Simulation summary

| crystal | symmetry | system | functional | remark | theoretical VBM–CBM gap [eV] | observed |
|---|---|---|---|---|---|---|
| In<sub>4</sub>NPAs<sub>2</sub> | Cm, No. 8 | (001) in-plane biaxial strain of +1% | DFT (PBEsol) | - | 0.00 | - |
| GeSi<sub>2</sub> | P3m1, No. 156 | - | rSCAN | - | 0.74 | - |
| PbSi5C6 | P3m1 | - | DFT (PBEsol) | doubtful: the gap is so narrow that the bands may be crossed or inverted | 0.04 | - |
| chalcopyrite AgGaSe2 | I-42d | - | DFT (PBEsol) | - | 0.23 | band gap = 1.83 eV |
| LaYLu<sub>2</sub>O<sub>6</sub> | Pm, No. 6 | under uniaxial strain of -1% in the [100] direction | HSE06@PBE | - | 5.37 | - |
| Hg<sub>4</sub>Zn<sub>2</sub>Se<sub>3</sub>Te<sub>3</sub> | Pm, No. 6 | - | PBEsol+D3(BJ) | - | 0.00 | - |
| thortveitite-type Cd<sub>2</sub>V<sub>2</sub>O<sub>7</sub> | - | (001) in-plane biaxial strain of -2.4% | HSE06 hybrid DFT | - | 3.90 | - |
| Mg3Zn2O5 | I4/mmm | - | revTPSS | - | 2.17 | - |
| zinc-blende GaP | F-43m | +0.8% biaxial strain in the (001) plane | HSE06@PBE | - | 2.17 | unstrained GaP (F-43m): band gap = 2.26 eV (approximate) |
| Al₄S₂SeTe | P3m1, no. 156 | -0.75% uniaxial strain along [1-100] | PBE+D3(BJ) | - | 0.16 | - |
| KO<sub>3</sub>Cl | Pnma, No. 62 | - | r2SCAN meta-GGA | - | 6.16 | KO3Cl (P21/m): band gap = 8.0 eV (reflection and photoemission yield spectra) |
| laffittite (AgHgAsS<sub>3</sub>) | - | - | LAK | - | 1.68 | optical gap = 1.9 eV (at an unstated temperature) |
| LaSn<sub>2</sub>NbO<sub>6</sub> | P4/mmm, No. 123 | - | DFT (PBE) | - | 0.00 | - |
| Ru<sub>2</sub>Co<sub>2</sub>Ni | R3m, No. 160 | keeping the Fe<sub>2</sub>Co<sub>2</sub>Ni lattice | DFT (PBEsol) | - | 0.00 | - |
| CrPS<sub>4</sub> | C2/m, No. 12 | (001) in-plane biaxial strain of -2.25% | RPBE | - | 0.62 | unstrained CrPS4 (C2/m): optical gap = 1.4 eV (optical absorption edge) |
| LaNi<sub>2</sub>Sn<sub>2</sub> | I4/mmm, No. 139 | at a pressure of 4 GPa | MS2 | - | 0.00 | - |
| CuAlAsI | - | sheet, +4.8% biaxial strain in its plane | DFT (PBE) | - | 0.00 | - |
| Heusler LiAg2In | Fm-3m | - | RPBE | - | 0.00 | - |
| tetragonal Sr<sub>2</sub>ZnMoO<sub>6</sub> | - | - | DFT (PBEsol) | - | 2.19 | band gap = 2.7 eV (powder, diffuse reflectance) |
| B<sub>6</sub>N<sub>5</sub>P | R3, No. 146 | (0001) in-plane biaxial strain of -1.2% | HSE06@PBE | - | 4.67 | - |
| OsGe | P2<sub>1</sub>3, No. 198 | - | GW (G0W0@PBEsol) | - | 0.60 | - |
| KAgBr<sub>2</sub> | P-3m1, No. 164 | - | GW (G0W0@PBE) | - | 3.94 | - |
| PbSiO<sub>3</sub> | Pm-3m, No. 221 | keeping the PbGeO<sub>3</sub> lattice | DFT-LDA | - | 0.85 | - |
| antifluorite Na<sub>2</sub>Se | Fm-3m, No. 225 | (110) in-plane biaxial strain of -1% | GLLB-SC | - | 4.84 | - |